Computed values

* orthorhombic CaNbO3, (101) slab: DFT-r2SCAN surface energy σ 1.4 J/m²
* calcium phosphide Ca3P2 (P-3m1, no. 164): diffusion Monte Carlo on cohesion (with LDA's fixed nodes, against r2SCAN) ΔE_coh (DMC − DFT) -0.21 eV per atom
* AlSb (F-43m): diffusion Monte Carlo on cohesion (with LDA's fixed nodes) E_coh (DMC) 3.34 eV per atom [measured: cohesive energy 3.47 eV per atom (ZnS type, atomization enthalpy at 298 K, thermochemical cycle)]
* strontium lanthanum iron oxide SrLaFeO4 (I4mm, no. 107), (100) slab: r2SCAN+U surface energy σ 1.1 J/m²
* tantalum gallium boride Ta5GaB2 (I4/mcm, no. 140): DFT-r2SCAN volume 14 A^3/atom
* BaCaSn (Pnma), (001) surface: DFT-r2SCAN surface energy σ 0.6 J/m²
* magnesium nickel fluoride MgNi2F6 (P4_2/mnm, no. 136), transition: Néel: HSE06 fit to orders mean-field T_N from exchange constants fitted to magnetic orderings in HSE06 29 K, HSE06 Weiss constant from a fit to ordered spin states -31 K, width of the magnon spectrum from mapping HSE06 energies of magnetic orders onto a spin model 9 meV, HSE06 magnon velocity v_m by the energy-mapping method 2.3 km s⁻¹
* scheelite-type BaWO4 (I4_1/a, no. 88): DFT-r2SCAN net magnetic moment μ 0.0 μB per atom
* KNa(OH)2 (I4/mcm, no. 140): DFT-r2SCAN volume 12 A^3/atom
* Na3Ca4(PO4)3(TeO3) (P63): DFT-HSE06 theoretical bandgap energy 6.3 eV
* SmAgF4 (I41/amd): DFT-r2SCAN (remark: 4f moments left out) net magnetic moment μ 0.0 μB per atom
* magnesium cobalt boride Mg2Co5B4 (Fmmm, no. 69): DFT-r2SCAN theoretical bandgap energy 0.0 eV
* Mg6Se5S (C2/m, no. 12): r2SCAN+rVV10 bulk elastic modulus 70 GPa
* zinc-blende AlAs: DFT-r2SCAN density 3.70 g cm⁻³, formation energy ΔE_cp relative to the most competing phases -626 meV atom⁻¹, E_coh per atom 3.86 eV per atom [measured: density 3.76 g/cm³ (zincblende), cohesive energy 178 kcal/mol]
* ordered Sr0.5Ca0.5S (P4/mmm, no. 123): AFQMC on cohesion (against r2SCAN) cohesive energy correction ΔE_coh from AFQMC -0.06 eV per atom
* hafnium molybdenum nitride HfMoN2 (P4/mmm, no. 123): DFT-r2SCAN theoretical bandgap energy 0.0 eV
* ordered Ge0.125Si0.875 (P1, no. 1), (100) slab: DFT-r2SCAN (remark: may be polar) surface energy σ 1.6 J/m²
* α-Cr5Al8, (11-20) slab: DFT-r2SCAN workfunction 4.4 eV
* BaDy2NiO5 (Pnma): r2SCAN+U (remark: 4f moments left out) net magnetic moment μ 0.0 μB per atom
* Gd2CoAl4Sn2 (I4/mmm): DFT-r2SCAN volume 21 A^3/atom
* barium cerium manganese oxide Ba2CeMnO5 (Cmc2_1, no. 36): r2SCAN+U bulk elastic modulus 91 GPa
* Magnéli phase V5O9: r2SCAN+rVV10 volume 10 A^3/atom [measured: volume 9.99 Å³/atom (diffraction)]
* LiSi2O4(OH) (C2/m): DFT-r2SCAN heat of formation -2.5 eV per atom
* α-Cu3V2O8 (P-1, no. 2): r2SCAN+U+rVV10 theoretical smallest direct band-gap energy E_g,dir 1.90 eV
* Hf-Ni-Al compound HfNiAl (P-62m, no. 189): DFT-r2SCAN net magnetic moment μ 0.0 μB per atom
* B2 NiAl, (211) slab, no spin: DFT-r2SCAN workfunction 4.7 eV [measured: NiAl (CsCl structure (B2), Pm-3m): work function 4.81 eV ((110) face, photoemission low-energy cutoff)]
* AgSbTe (C2/m, no. 12): r2SCAN+rVV10 elastic shear modulus 16 GPa, Young's modulus 42.2 GPa
* Ti-Zn-In compound Ti2Zn2In (P4/m, no. 83): DFT-r2SCAN density 6.80 g cm⁻³, formation energy ΔE_cp relative to the most competing phases 87 meV atom⁻¹, E_coh per atom 3.14 eV per atom, DOS(E_F) 0.46 per eV per atom
* BiAl(BO3)2 (R-3, no. 148): DFT-HSE06 theoretical smallest direct band-gap energy E_g,dir 5.80 eV
* Sb2O3 (Pccn, no. 56): DFT-r2SCAN elastic shear modulus 25 GPa, Young's modulus 55 GPa
* orthorhombic CaHfO3 (Pnma, no. 62): an optimally tuned hybrid (PBE-based) short-range HFX fraction α_SR (tuned) 28.1 %, WF spread Ω for the orbital used to tune the hybrid 1.11 Å²
* CdVO3 (Pnma): r2SCAN+U heat of formation -2.1 eV per atom